Computed values

| formula | space group | system | experiment | method | result |
|---|---|---|---|---|---|
| Ti$_{5}$Mo$_{3}$ intermetallic | Im$\bar{3}$m | - | - | PBEsol+DMFT | largest lasting moment of a d shell in the paramagnet 0.265 μB; largest instantaneous moment of a d shell 1.788 μB; mass enhancement of the quasiparticles 1.183 |
| MgVO$_{3}$ (magnesium vanadium oxide) | Cmcm | uniaxial strain ε = -3% along [001] | - | r²SCAN | lowest optical phonon at the zone centre (negative if imaginary) 95.57 cm⁻¹ |
| RbBrF$_{2}$ | R$\bar{3}$m | - | - | PBEsol | hole mass (harmonic mean over directions) 2.714 m_e; elastic constant C11 20.73 GPa; elastic constant C12 11.43 GPa; elastic constant C13 12.93 GPa; elastic constant C33 22.93 GPa |
| Hg3Se2Te | Imm2 | - | - | PET-MAD-S 1.6 (machine-learned potential) | shear modulus (Hill average) 11.83 GPa; Young's modulus (Hill average) 32.51 GPa; Poisson's ratio (Hill average) 0.374; longitudinal speed of sound in a polycrystal 2.750 km/s; transverse speed of sound in a polycrystal 1.235 km/s; elastic Debye temperature 131.1 K |
| In5P2As3 | Cm | - | In5P2As3 (alloy, F-43m): band gap = 0.79 eV (film, 77 K, photoluminescence) | r²SCAN0 | calculated band gap 1.67 eV |
| NiB$_{4}$ (nickel boride) | R$\bar{3}$m | (0001)-plane biaxial strain: +1% | - | LDA | density of states within about 0.2 eV of the Fermi level 0.177 states/eV per atom; energy relative to the unstrained cell 1.835 meV/atom; mean in-plane stress, positive in tension 4.259 GPa |
| Ge$_{4}$Si$_{3}$C | Pm | (100)-plane biaxial strain: -1.2% | - | HSE12 | energy relative to the unstrained cell 3.897 meV/atom; mean in-plane stress, positive in tension -2.854 GPa |
| InGa$_{2}$Al$_{3}$Sb$_{6}$ (indium gallium aluminum antimonide) | P3m1 | - | - | optB88-vdW | formation energy -0.19 eV/atom |